formula  symmetry  case  functional  calculated electronic band gap [eV]  experiment
BaSb2O6  P-31m  -  GW (G₀W₀@PBE)  4.74  -
2H-PbI2  P-3m1  two-dimensional crystal, 1-layer slab  PBE0@PBE  3.97  bulk PbI2 (hexagonal, P-3m1): band gap 2.57 eV
Bi  -  thin film exposing the (11-20) face, ~14 Å thick, outermost Bi replaced by Ge  DFT-PBEsol  0.00  -
YNbO4  P2/c  (001) surface, 10.5 Å film  DFT-PBEsol  3.48  YNbO4 (C2/c): optical gap 4.4 eV (at an unstated temperature, from Tauc plots of transmittance, on a single crystal)